Computed values

AlB2N3 (space group Cm), -2.4% biaxial strain in the (001) plane
functional: HSE06@PBE
calculated direct gap Eg,dir: 5.366 eV

MgZnO2 (space group Cm), -3% biaxial strain in the (001) plane
functional: PET-MAD-S 1.6+D3(BJ) (machine-learned potential)
volume per atom: 11 Å^3/atom

Al1 In1 N2 (space group P-4m2)
functional: DFT-PBEsol
remark: doubtful
low-frequency dielectric constant: 11

tetragonal barium titanium oxide (space group P4mm), biaxial ε∥ = +1.6%, (110) plane
functional: rigid-ion Morse (force field)
remark: doubtful
volume per atom: 13 Å^3/atom
lab value: unstrained BaTiO3 (P4mm): volume = 12.86 Å³/atom (diffraction)

O2 Sn1 Zn1 (space group Imma)
functional: rev-vdW-DF2
volume per atom: 17 Å^3/atom

As2 H1 K1 O6 (space group P21/c), biaxial ε∥ = +3.6%, (100) plane
functional: HSE06@PBE
calculated direct gap Eg,dir: 4.453 eV

BaSi6N8 (space group Imm2), -1% biaxial strain in the (100) plane
functional: DFT-r2SCAN
lattice parameter a: 7.984 angstrom
b-axis length: 9.259 angstrom
lattice parameter c: 4.791 angstrom
density ρ: 3.918 g/cc
mean NN distance: 1.777 angstrom
shortest Si–X distance (X in the first shell): 1.662 angstrom
lab value: BaSi6N8 (Imm2): a = 7.932, b = 9.344, c = 4.836 Å (powder X-ray diffraction, on the paper's own axes)

Ge4 S1 Se3 (space group Pm), biaxial ε∥ = +2%, (001) plane
functional: GLLB-SC
orientationally averaged effective hole mass (harmonic average): 0.636 m_0

Mn3Ir (space group P63/mmc), +1.6% biaxial strain in the (11-20) plane
functional: DFT (LDA)
near-Fermi-level density of states (DOS, window half-width ≈ 0.2 eV): 1.096 states/eV per atom

In2 N1 P1 (space group P4/mmm)
functional: PET-MAD-S 1.6 (machine-learned potential)
volume per atom: 17 Å^3/atom

O3 S3 Sc4 (space group P2/m)
functional: DFT-HSE06
calculated direct gap Eg,dir: 1.006 eV

Mg1 Pb2 Se1 Te2 (space group I4mm)
functional: DFT-r2SCAN
electron band mass: 0.18 m_0

In3GaAl2N6 (space group Cm)
functional: rev-vdW-DF2
electron band mass: 0.14 m_0

H4 K1 N2 Na1 (space group Pm), P = 3 GPa
functional: DFT-r2SCAN
calculated band gap: 2.7 eV

orthorhombic TiNiSi (space group Pnma)
functional: DFT-PBE
near-Fermi-level density of states (DOS, window half-width ≈ 0.4 eV): 0.562 states/eV per atom

Ag1 Al1 Cu2 (space group R-3m)
functional: DFT-PBEsol
remark: doubtful: it includes the strain energy of another functional's geometry
ΔHf: -0.1 eV/atom